First-principles data

Crystal, Symmetry, Theory, Average volume per atom [Å3/atom], experimental value
NbPtSi, "Pnma, no. 62", DFT (r2SCAN), 15.2, volume = 15.00 Å³/atom (diffraction)
Rb2PuO4, "I4/mmm, no. 139", DFT (r2SCAN), 18.5, -
ordered K0.5Na0.5I, "R-3m, no. 166", r2SCAN+rVV10, 37.6, -
Ba2Y3Se6, "C2/m, no. 12", r2SCAN+rVV10, 30.6, -
ordered Hf1.5Zr0.5CSe, "P3m1, no. 156", DFT (r2SCAN), 16.0, -
Sc2CuSn6, "Cmmm, no. 65", DFT (r2SCAN), 23.0, -
KSr2InBr6, "R3, no. 146", r2SCAN+rVV10, 37.7, -
TaMn3Ni12, "P4/mmm, no. 123", DFT (r2SCAN), 11.4, -
Pu2Br8F, C2/m, r2SCAN+rVV10, 35.6, -
AgHfF6, "Fm-3m, no. 225", DFT (r2SCAN), 18.6, -
V2MoB2, P4/mbm, DFT (r2SCAN), 10.3, -
K2ThBr6, P21/c, r2SCAN+rVV10, 35.5, -
La3YTi4O14, "R-3m, no. 166", DFT (r2SCAN), 12.6, -
NbPt12Ga3, "P4/mmm, no. 123", DFT (r2SCAN), 15.1, -
CuSO4, C2/c, DFT (r2SCAN), 12.8, "CuSO4 (Pnma): volume = 11.27 Å³/atom (100 K, diffraction)"
La2CoCuAu, "Cmcm, no. 63", DFT (r2SCAN), 24.2, -